With PBEsol, we obtain for MgHg5S3Se3 [P3m1] a shear modulus (Hill average) of 14.46 GPa, a Young's modulus (Hill average) of 39.83 GPa, an elastic constant C11 of 74.61 GPa, an elastic constant C12 of 47.46 GPa, an elastic constant C13 of 39.04 GPa and an elastic constant C33 of 84.90 GPa.

Calculations on gamma-copper(I) bromide [F-43m] (at p = 0.5 GPa) with PBEsol yield a Poisson's ratio (Hill average) of 0.399, a longitudinal speed of sound in a polycrystal of 3.667 km/s, a transverse speed of sound in a polycrystal of 1.503 km/s and an elastic Debye temperature of 181.7 K. When CuBr (F-43m) at ambient pressure is measured, the longitudinal speed of sound is 3.33 km/s (single crystal, low temperature, resonant Brillouin scattering) and the Debye temperature is 163 K (from elastic constants, from the elastic constants measured by Hanson et al.).

Calculations on intermetallic Sc3Pt2Ga [Immm] with r2SCAN yield a lattice constant a of 3.517 Å, a lattice constant b of 4.358 Å, a lattice constant c of 14.64 Å, a density of 8.804 g/cm³, a mean distance to the nearest neighbour of 2.713 Å and a mean distance from Ga to its 12 nearest neighbours of 2.968 Å.

Calculations on Ga2O3 [R3m] (-1% biaxial strain in the (0001) plane) with MACE-MPA-0 (machine-learned potential) yield a volume of 10.4 Å³ per atom. As measured, unstrained Ga2O3 (C2/m) has a volume of 10.44 Å³/atom (273 K, diffraction).

Calculations on Cs2Na2OAt2 [I4/mmm] with r2SCAN yield a volume of 37.3 Å³ per atom.

Calculations on intermetallic YCuAg [C2/m] with r2SCAN yield a density of states within about 0.2 eV of the Fermi level of 0.478 states/eV per atom, a Drude plasma energy (mean over directions) of 4.278 eV and a resistivity times mean free path, ρλ (mean over directions) of 15.46 10⁻¹⁶ Ω m².

Calculations on cadmium mercury beryllium sulfide (Cd2HgBeS4) [Pmm2] with PET-OMat-S (machine-learned potential) yield a formation energy of -0.56 eV per atom.

Calculations on γ-TeO2 [P212121] (+4.5% shear strain between [010] and [001]) with PBEsol yield a calculated smallest direct gap of 3.002 eV. In experiments on unstrained TeO2 (alpha-TeO2 (paratellurite), P41212), the smallest direct gap is 3.79 eV (powder, diffuse reflectance spectroscopy).

With r2SCAN, we obtain for AgGaSe2 [C2] a density of 5.610 g/cm³, a mean distance to the nearest neighbour of 2.488 Å and a mean distance from Ga to its 4 nearest neighbours of 2.438 Å. When AgGaSe2 (chalcopyrite, I-42d) is measured, the density is 5.84 g/cm³ (X-ray).

Calculations on CuAuMnGeSe4 [I-4] with vdW-DF2 yield a volume of 26.8 Å³ per atom.

Calculations on ordered MgTe0.5Se0.5 [P4/nmm] ((2,2) superlattice) with PBEsol (remark: doubtful) yield a mean electronic relative permittivity of 7.807 and a long-wavelength refractive index (mean over directions) of 2.794.

Calculations on Pb2SrHf2O7 [I4/mmm] with r2SCAN yield a volume of 14.8 Å³ per atom.

Calculations on intermetallic CdZn4Al2 [C2/m] with PBEsol yield a density of 6.247 g/cm³, a mean distance to the nearest neighbour of 2.628 Å, a lattice constant a of 8.371 Å, a lattice constant b of 6.595 Å, a lattice constant c of 5.231 Å and a β of the conventional cell of 128.0 °.

With PBEsol, we obtain for YLuH4 [P4/nmm] (2 + 2 superlattice) a formation energy of -0.77 eV per atom.

With LDA, we obtain for silicon carbide (SiC) [P42/mnm] a volume of 10.7 Å³ per atom. In the lab, SiC (R3m) shows a volume of 10.36 Å³/atom (diffraction).

Calculations on Ga2TeSSe [Cc] with r2SCAN yield a volume of 29.0 Å³ per atom.

Calculations on fergusonite lutetium niobate [C2/c] with HSE06 yield a volume of 11.9 Å³ per atom.

With HSE12s, we obtain for intermetallic Rb2KAu3Bi2 [R-3m] (at p = 3 GPa) a calculated band gap of 1.20 eV.

With HSE06, we obtain for intermetallic ZnGaSn [Fmmm] (remark: doubtful: it relaxed to a cell whose proportions differ from the given one's by over 8%) a volume of 21.0 Å³ per atom.

Calculations on K2PdSe2 [Cmc21] with SevenNet-0 (machine-learned potential) yield a shear modulus (Hill average) of 10.53 GPa, a Young's modulus (Hill average) of 27.58 GPa, a Poisson's ratio (Hill average) of 0.310, a longitudinal speed of sound in a polycrystal of 3.112 km/s, a transverse speed of sound in a polycrystal of 1.633 km/s and an elastic Debye temperature of 177.3 K.

With MACE-MPA-0+D3(BJ) (machine-learned potential), we obtain for yttrium indium selenide (YInSe3) [R3m] a bulk modulus of 36 GPa.

Calculations on intermetallic Au5Sn [R32] (at p = 20 GPa) with HSE06 yield a lowest optical phonon at the zone centre (negative if imaginary) of 53.97 cm⁻¹.

Calculations on ordered Mg0.2Cd0.2Zn0.6Te [Imm2] with r2SCAN (remark: without LO-TO splitting) yield a highest zone-center phonon frequency of 290 cm⁻¹.

Calculations on yttrium zinc arsenide (YZn3As3) [P63/mmc] with HSE06 yield a calculated smallest direct gap of 1.368 eV.